Computed values

In experiments on Rb2O (Fm-3m), the formation enthalpy is -330 kJ/mol, or -1.14 eV/atom (antifluorite, 298 K). We ran DFT (PBE) on antifluorite Rb$_2$O and found that its ΔE$_f$ is -0.90 eV/atom.

In the lab, GeSe (Pnma) shows a volume of 22.57 Å³/atom (diffraction). We ran DFT-LDA on α-GeSe and found that its atomic volume is 21.4 Å³/atom.

We ran BLYP on monoclinic MoO2 in P21/c and found that its magnetization M is 0.00 μB/atom.

Experiment gives In2Te3 (cubic, F-43m) a formation enthalpy of -191 kJ/mol, or -0.396 eV/atom. We ran rVV10 on orthorhombic In$_2$Te$_3$ in Imm2, no. 44 and found that its ΔE$_f$ is -0.27 eV/atom.